{"compound": "CaAl2Si2O8", "space_group": "P-3", "method": "DFT-PBEsol", "formation energy per atom [eV per atom]": -3.0, "expt.": "CaAl2Si2O8 (anorthite, P-1): formation enthalpy = -4234 kJ/mol (298.15 K)"}
{"compound": "TiZrAg", "space_group": "I4mm", "method": "PET-OMat-S (machine-learned potential)", "elastic stiffness coefficient c44 [GPa]": 57.19, "isotropic Poisson ratio (VRH)": 0.326, "polycrystalline P-wave velocity [km/s]": 4.636, "isotropic aggregate VS [km/s]": 2.354, "Debye temperature ΘD from the average sound velocity [K]": 292.3}
{"compound": "ScNbO4 (scandium niobate)", "space_group": "Pnc2", "method": "Hartree-Fock", "remark": "without LO-TO splitting", "ω_max(Γ) [cm⁻¹]": 919}
{"compound": "Al3GdLa2Te6", "space_group": "P1", "method": "DFT-r2SCAN", "magnetic moment [μB per atom]": 0.6}
{"compound": "RhGaS", "space_group": "Pmn21", "method": "GAM", "remark": "without LO-TO splitting", "ω_max(Γ) [cm⁻¹]": 364}
{"compound": "CaAu2Al", "space_group": "R-3m", "method": "DFT-r2SCAN", "calculated electronic band gap [eV]": 0.0}
{"compound": "Ca2V2O7 (calcium pyrovanadate)", "space_group": "C2/m", "method": "DFT (LDA)", "remark": "doubtful: it includes the strain energy of another functional's geometry", "formation energy per atom [eV per atom]": -3.1, "expt.": "Ca2V2O7 (P-1): formation enthalpy = -3083 kJ/mol (298 K, Kubaschewski's thermochemical tables)"}
{"compound": "TaHf3N", "space_group": "Pm-3m", "method": "MS0", "density of states within about 0.2 eV of the Fermi energy [states/eV per atom]": 0.539}
{"compound": "hexagonal WC", "space_group": "P-6m2", "system": "+2.4% uniaxial strain along [0001], other dimensions held", "method": "DFT-HSE06", "lowest zone-center optical phonon frequency (negative if imaginary) [cm⁻¹]": 526.7}
{"compound": "CoMgSb", "space_group": "F-43m", "method": "DFT-HSE06", "lowest zone-center optical phonon frequency (negative if imaginary) [cm⁻¹]": 193.8}
{"compound": "In3GaAsBi3", "space_group": "R3m", "method": "DFT-PBEsol", "atomic volume [Å³/atom]": 34}
{"compound": "AgCu2SbTe4", "space_group": "I-42m", "system": "at 6 GPa", "method": "DFT-HSE06", "remark": "doubtful", "calculated direct band gap [eV]": 0.506}
{"compound": "ordered Si0.5Ge0.5", "space_group": "P-3m1", "system": "+1.5% (0001) biaxial strain", "method": "WC", "E_strained − E_unstrained [meV/atom]": 5.570, "direction-averaged in-plane stress σip (positive for tension) [GPa]": 2.779}
{"compound": "Co2LiSi", "space_group": "Fm-3m", "method": "DFT-HSE06", "lowest zone-center optical phonon frequency (negative if imaginary) [cm⁻¹]": 300.0}
{"compound": "YGa4BN6", "space_group": "P3m1", "method": "DFT-r2SCAN", "calculated density [g/cc]": 5.565, "mean NN distance [Å]": 1.877, "cell parameter a [Å]": 3.191, "cell length c [Å]": 15.66, "average distance from the B site to its 4 nearest neighbors [Å]": 1.808}
{"compound": "B2 titanium aluminide", "method": "r2SCAN+SOC", "density of states within about 0.2 eV of the Fermi energy [states/eV per atom]": 0.956}